First-principles data

With HSE06, we obtain for Au2CaSnS3Te [Cm] a computed smallest direct gap of 1.849 eV. Calculations on Bi2Sb2SSeTe4 [Cm] (-2% uniaxial strain along [001]) with DD-r2SCANH yield a computed smallest direct gap of 0.719 eV. With HSE06, we obtain for MoO3-II ([001] axis strained uniaxially by +1.5%) a computed smallest direct gap of 4.222 eV. In the lab, MoO3 (orthorhombic alpha-MoO3, Pnma) shows a smallest direct gap of 3.2 eV (nanostructure, diffuse reflectance spectroscopy). Calculations on KLi2F3 [Immm, #71] ((010) in-plane biaxial strain of +0.8%) with HSE06 yield a computed smallest direct gap of 9.312 eV, an energy relative to the unstrained cell of 0.348 meV/atom and a mean in-plane stress, positive in tension of 0.589 GPa. Calculations on SrSnPbTe3 [Imm2, #44] with HSE06 yield a computed smallest direct gap of 1.479 eV. Calculations on chalcopyrite MgSnAs2 with HSE06 yield a computed smallest direct gap of 1.273 eV. With r2SCANh, we obtain for Ba4N2HI [R-3m, #166] (uniaxial [0001] strain of +2.25%, laterally clamped) a computed smallest direct gap of 2.090 eV. With evGW@r2SCAN, we obtain for B3N2As [C222, #21] (at the lattice parameters of B3N2P) a computed smallest direct gap of 1.835 eV. Calculations on Na2InGaTe4 [I-4, #82] with AK13 yield a computed smallest direct gap of 2.553 eV. Calculations on SbNO [Cc] with B1WC yield a computed smallest direct gap of 2.988 eV. With PBEsol, we obtain for CaZr2TeO8 [Cmmm, #65] ((001) in-plane biaxial strain of +3%, no out-of-plane cell relaxation) a computed smallest direct gap of 2.019 eV. Calculations on Ga2AlNP2 [I-4m2, #119] (uniaxial [001] strain of +3%, laterally clamped) with revPBE0 yield a computed smallest direct gap of 2.023 eV. Calculations on Na2InNbO4 [I-42m, #121] with DD-RSH-CAM yield a computed smallest direct gap of 4.787 eV. Calculations on AlTaO4 [I41md, #109] with TASK yield a computed smallest direct gap of 3.973 eV. With MS2, we obtain for ordered Si0.5Ge0.125Sn0.375 [Cm, #8] ([100] axis strained uniaxially by -3%) a computed smallest direct gap of 0.156 eV. With mBJ, we obtain for Li2PdH4 [I4/mmm, #139] a computed smallest direct gap of 2.478 eV. Calculations on ordered AgTe0.25S1.75 [P1, #1] ((001) in-plane biaxial strain of +3.6%) with DD-RSH-CAM yield a computed smallest direct gap of 2.741 eV. Calculations on Ga2BN2P [Imm2, #44] ([001] axis strained uniaxially by -1%) with HSEsol yield a computed smallest direct gap of 2.357 eV. Calculations on Ba2MgS2Cl2 [I4/mmm, #139] with evGW0@r2SCAN yield a computed smallest direct gap of 4.797 eV. Calculations on TiGe2O6 [P-31m] with HSE06 yield a computed smallest direct gap of 4.132 eV. Calculations on Cs2Li2OIBr [I4mm] with HSE06 yield a computed smallest direct gap of 3.075 eV. With MS-PBEl, we obtain for CdSnGeZnO4 [Pm] a computed smallest direct gap of 1.266 eV. Calculations on GeSb2Se4 [R-3m] (-2.25% uniaxial strain along [0001]) with HSE06 yield a computed smallest direct gap of 0.271 eV. Calculations on InGa4AlSb6 [P3m1, #156] with HSE06 yield a computed smallest direct gap of 0.490 eV and a hole mass (harmonic mean over directions) of 0.112 m_e.